DFT results

Task: estimate the r²SCAN result for TiV3Pb2Ge2 (#156).
Answer: magnetic moment 0.50 μB/atom

Task: estimate the HSE06 result for Mg2Cu4SiGeS6Se2 (#8) (external pressure of 20 GPa).
Answer: calculated band gap 1.91 eV

Task: estimate the SevenNet-l3i5 (machine-learned potential) result for tetragonal scheelite BVO ((001) plane strained biaxially by +0.8%).
Answer: volume 13.2 Å³/atom
Experimentally, unstrained BiVO4 (Pbcn) has a volume of 13.44 Å³/atom (diffraction).

Task: estimate the PET-MAD-S 1.6+D3(BJ) (machine-learned potential) result for In4Ga2Se5S (P3m1) (+1.2% uniaxial strain along [1-100]).
Answer: volume 27.3 Å³/atom

Q: What does PBEsol give for CaSnBi2O8 (#71)?
A: The formation energy is -1.44 eV/atom.

Task: estimate the rev-vdW-DF2 result for HfZrSeO5 (#6).
Answer: bulk modulus 68 GPa

Task: estimate the rVV10 result for C12H4F4Cl2O2 (#2) (external pressure of 4 GPa) (remark: without LO-TO splitting).
Answer: highest zone-center phonon 3168 cm-1

Task: estimate the r²SCAN result for BeCd3S4 (#121) (uniaxially strained by +2% along [110], zero transverse strain).
Answer: calculated smallest direct gap 2.041 eV

Q: What does r2SCAN+D3(BJ) give for C4H4N8 (#14) (remark: doubtful: it includes the strain energy of another functional's geometry)?
A: The formation energy is 0.32 eV/atom.

Q: What does HSE06 give for MoPt3Si5 (#156)?
A: The calculated band gap is 0.00 eV.

Task: estimate the PET-OMat-S (machine-learned potential) result for IrCu3Al6 (#156).
Answer: formation energy -0.40 eV/atom

Q: What does vdW-DF2 give for TiNb5Al2 (#115)?
A: The formation energy is -0.19 eV/atom.

Task: estimate the PET-OMat-S+D3(BJ) (machine-learned potential) result for Be4HgTe5 (#119).
Answer: volume 24.1 Å³/atom

Task: estimate the rev-vdW-DF2 result for LiH3NCl (P21).
Answer: transverse speed of sound in a polycrystal 2.370 km/s and elastic Debye temperature 347.3 K

Q: What does PET-MAD-S 1.6 (machine-learned potential) give for Ir2AgCu3Al2 (#160) ((0001) plane strained biaxially by +2%)?
A: The volume is 13.7 Å³/atom.

Task: estimate the PBEsol result for a sheet of As2Se3 (remark: without LO-TO splitting).
Answer: highest zone-center phonon 257 cm-1